First-principles data

| Formula | Symmetry | System | measured | Method | Remark | Result |
|---|---|---|---|---|---|---|
| rhombohedral MgCd2WO6 | R3 | P = 7.5 GPa | - | OFR2 | - | theoretical band gap 2.63 eV |
| orthorhombic W2GeP | Cmm2 | - | - | r2SCAN | - | volume 14.5 Å³ per atom |
| SnGe | Pmna | +2% uniaxial strain along [010], other dimensions held | - | HSE06 | doubtful: the k-mesh, or the interpolation on it, may be too coarse | density of states within about 0.2 eV of the Fermi level 0.035 states/eV per atom |
| orthorhombic Ga3BP4 | Amm2 | - | - | r2SCAN | - | mean electron effective mass 0.36 electron masses |
| tetragonal HgPbS2 | P-4m2 | P = 1.5 GPa | - | HSE06 | - | lattice constant a 4.349 Å; lattice constant c 6.286 Å; density 6.591 g/cm³; mean distance to the nearest neighbour 2.626 Å; shortest distance from S to its first shell of neighbours 2.563 Å; longest distance from S to its first shell of neighbours 2.814 Å |
| tetragonal RuSn2 | I4/mcm | (110)-plane biaxial strain: +2% | unstrained RuSn2 (I4/mcm): volume 19.37 Å³/atom (diffraction) | r2SCAN | - | volume 20.1 Å³ per atom |
| cubic Y2CuAl | Fm-3m | - | - | MS0 | - | density of states within about 0.2 eV of the Fermi level 0.666 states/eV per atom; mean Fermi velocity 3.300 10⁵ m/s |
| rhombohedral MgSnF6 | R-3 | - | - | PET-MAD-S 1.6 (machine-learned potential) | - | volume 13.2 Å³ per atom |
| Al2BiSbO8 | Cmmm | - | - | HSE06 | - | theoretical smallest direct gap 2.104 eV |
| phi-AgIn2 | I4/mcm | (110)-plane biaxial strain: -3% | - | HSE06 | without LO-TO splitting | highest zone-center phonon frequency 204 cm⁻¹ |
| tetragonal Al2Se5 | I4/m | uniaxial strain ε = +1% along [100] | - | r2SCAN | - | volume 25.5 Å³ per atom |
| trigonal KSrRhF6 | P312 | (11-20)-plane biaxial strain: +0.5% | - | r2SCAN | without LO-TO splitting | highest zone-center phonon frequency 527 cm⁻¹ |
| monoclinic ordered CdSiP0.5Sb0.5As | C2 | - | - | PBEsol | - | formation energy -0.07 eV per atom |
| CdSbP | C2 | +1.5% uniaxial strain along [100], other dimensions held | - | r2SCAN | without LO-TO splitting | highest zone-center phonon frequency 417 cm⁻¹ |
| rhombohedral In2Te | R-3m | P = 4 GPa | - | PBEsol | - | lowest optical phonon at the zone centre (negative if imaginary) 54.36 cm⁻¹ |
| tetragonal Sc2TiGeC | P4/mmm | - | - | PBEsol | - | formation energy -0.74 eV per atom |
| tetragonal ordered Cs0.25Rb0.75CaAs0.5Sb0.5 | I4mm | - | - | r2SCAN | - | volume 38.7 Å³ per atom |
| tetragonal SmIr2Ge2 | I4/mmm | - | - | HSEsol | - | theoretical band gap 0.00 eV |
| triclinic LiC2HO2 | P-1 | - | volume 9.79 Å³/atom (120 K, diffraction) | PET-MAD-S 1.6 (machine-learned potential) | - | volume 9.8 Å³ per atom |
| triclinic SnPbAuI7 | P1 | - | - | r2SCAN | doubtful | hole mass (harmonic mean over directions) 0.767 m_e |
| orthorhombic BaPb3SbSe2Br | Immm | - | - | HSE06 | - | theoretical band gap 0.34 eV |
| tetragonal Hf2CB | I4_1/amd | - | - | SevenNet-l3i5 (machine-learned potential) | - | volume 13.2 Å³ per atom |
| HgMgC4N4S4 | I-4 | - | - | r2SCAN | - | lowest optical phonon at the zone centre (negative if imaginary) 34.41 cm⁻¹; mean electronic relative permittivity 3.246; long-wavelength refractive index (mean over directions) 1.802; birefringence (extraordinary less ordinary index) -0.168 |
| triclinic In3NPSb | P1 | - | - | LDA | - | density of states within about 0.4 eV of the Fermi level 0.138 states/eV per atom |